Computed values

perovskite CoF$_{3}$Na(100) surface, film thickness 11.2 Å; r²SCAN (remark: not the ground state); net spin moment: 0.60 μB/atom
Ag4Cu2Ni3 (space group Cm); r²SCAN; net spin moment: 0.11 μB/atom
CoFePd$_{2}$ (space group I4/mmm); TASK; net spin moment: 1.50 μB/atom
Rb$_{2}$Se$_{5}$V(001) surface (space group C2), film thickness 14.8 Å; GGA-PBEsol (remark: not the ground state); net spin moment: 0.00 μB/atom
Co$_{5}$IrTiV$_{5}$ (space group Cm); r²SCAN; net spin moment: 0.89 μB/atom
HfTiV2O8, (100) film, about 10 Å thick (on the ordered crystal's own axes), with S for the outermost O; HISS; net spin moment: 0.20 μB/atom
L21 InMnPd$_{2}$(110) surface, film thickness 6.7 Å; AM05; net spin moment: 1.10 μB/atom
BCoCr(110) surface (space group Fmmm), film thickness 5.3 Å; GGA-PBEsol; net spin moment: 0.14 μB/atom
AuCrPd$_{3}$ (space group C2/c); HSEsol (remark: not the ground state); net spin moment: 0.80 μB/atom
VAlO3 (space group P21/m), (100) surface, 14.7 Å film; r²SCAN (remark: not the ground state); net spin moment: 0.40 μB/atom
TiAuAl, (11-20) film, about 11 Å thick, with Sn for the outermost Al; GGA-PBEsol; net spin moment: 0.08 μB/atom
GeMn$_{4}$S$_{8}$, (001)-oriented slab, thickness: approx. 14 Å, indexing: ordered cell, substitution: Se for outermost S; GGA-PBEsol; net spin moment: 0.29 μB/atom
CoGaRuV (space group F$\bar{4}$3m); WC; net spin moment: 0.25 μB/atom [experiment: CoGaRuV (alloy, Pm-3m): saturation moment per atom 0.21 μB (5 K, VSM magnetisation isotherm up to 40 kOe)]
CuF$_{3}$ (space group C2/m), atomically thin sheet, number of layers: 1; LDA; net spin moment: 0.00 μB/atom
As2FeU (space group P4/nmm); PBEsol+SOC (remark: doubtful); net spin moment: 0.02 μB/atom
Ga$_{3}$MnNi$_{2}$(110) surface (space group P4/mmm), film thickness 5.8 Å; HSE; net spin moment: 0.66 μB/atom
MnPtF6 (space group R-3), (10-10) surface, 4.5 Å film; GGA-PBEsol (remark: not the ground state); net spin moment: 0.46 μB/atom
Sc4Ru3Fe (space group I4/mmm), (100) surface, 11.2 Å film; GGA-PBEsol; net spin moment: 0.27 μB/atom
B2 CuGd(110) surface, film thickness 12.2 Å; HSEsol (remark: doubtful); net spin moment: 3.80 μB/atom
Cs2Ti2Te3Se (space group P1); GGA-PBEsol; net spin moment: 0.25 μB/atom
BiBrMnSe$_{2}$, (001)-oriented slab, t ≈ 13 Å, outermost Bi atoms replaced with Sb; LDA; net spin moment: 0.98 μB/atom
Gd2RbCsSe4 (space group P2/m, no. 10); HSE; net spin moment: 1.75 μB/atom
Mn$_{2}$SiTa(110) surface (space group Fm$\bar{3}$m), film thickness 4.1 Å; r²SCAN; net spin moment: 1.00 μB/atom
FeNi$_{8}$Pt$_{2}$, (100)-oriented slab, thickness: approx. 12 Å, indexing: ordered cell, substitution: Mn for outermost Pt; HSE; net spin moment: 1.32 μB/atom
Cl$_{6}$Mn$_{2}$Pb (space group P$\bar{3}$1m); EV93; net spin moment: 1.11 μB/atom
NiPd$_{5}$(101) surface (space group P4/mmm), film thickness 7.9 Å; WC; net spin moment: 0.33 μB/atom
Ta2VO6 (space group P42/mnm); PBEsol+SOC (remark: not the ground state); net spin moment: 0.33 μB/atom
CrF$_{4}$Na$_{2}$ (space group P2$_{1}$/c); HSE; net spin moment: 0.57 μB/atom
FOV(001) surface (space group P4$_{1}$2$_{1}$2), film thickness 12.1 Å; GGA-PBEsol; net spin moment: 0.67 μB/atom
Co$_{8}$Pt$_{3}$ (space group C2/m); GGA-PBEsol; net spin moment: 1.34 μB/atom
Cl$_{3}$MnTl(001) surface (space group Pnma), film thickness 14.4 Å; EV93; net spin moment: 1.00 μB/atom
CoPd$_{3}$ (space group P4/mmm); HSE12s; net spin moment: 0.75 μB/atom [experiment: CoPd3 (alloy, Fm-3m): saturation moment per atom 0.85 μB (magnetic induction)]